Calculated properties

vdW-DF2 gives AlTlLi2 (#225) a V/N of 21 Å³/atom. GGA-PBEsol gives Ta2HfSrO8 (#8) (under biaxial strain of -1.5% in the (001) plane) a V/N of 13 Å³/atom. MEAM (force field) predicts that Ni6Fe5Mn (#123) (under biaxial strain of -1% in the (001) plane) has a V/N of 11 Å³/atom. r²SCAN+D3(BJ) gives RuO4 (ruthenium tetraoxide) (#15) a V/N of 15 Å³/atom. rigid-ion Morse (force field) predicts that BaSrTi2O6 (Cm) (remark: doubtful) has a V/N of 12 Å³/atom. rev-vdW-DF2 predicts that GaCrS2I2 (#25) has a V/N of 26 Å³/atom. MACE-MPA-0+D3(BJ) (machine-learned potential) predicts that rock-salt RbBr (Fm-3m) (+3% biaxial strain in the (110) plane) has a V/N of 42 Å³/atom. Experiment gives unstrained RbBr (Fm-3m) a volume of 40.65 Å³/atom (diffraction). GGA-PBE predicts that Nb3SnPb2O9 (#164) (under biaxial strain of +1.6% in the (0001) plane) has a V/N of 14 Å³/atom. PET-OMat-S (machine-learned potential) gives GeSiO4 (P-421m) (-1.2% biaxial strain in the (001) plane) a V/N of 9 Å³/atom. PBE+D3(BJ) predicts that ordered Mo0.5W0.5S2 (#187) has a V/N of 17 Å³/atom. DFT-LDA gives MoHfS3Te (#156) a V/N of 20 Å³/atom. MACE-MPA-0+D3(BJ) (machine-learned potential) predicts that ZrHfO3S (#25) has a V/N of 15 Å³/atom. GGA-PBE predicts that Cu3Au-type Pt3V (under biaxial strain of -1.5% in the (111) plane) has a V/N of 15 Å³/atom. Experimentally, unstrained Pt3V (Pm-3m) has a volume of 14.49 Å³/atom (diffraction). PET-OMAD-S (machine-learned potential) gives AlInScN3 (#156) a V/N of 11 Å³/atom. rev-vdW-DF2 gives NiC3N4 (#121) (4 GPa) a V/N of 6 Å³/atom. PET-MAD-S 1.6 (machine-learned potential) predicts that ordered Hf0.2Zr0.6Ti0.2N (#8) (+2.4% uniaxial deformation along [001]) has a V/N of 12 Å³/atom.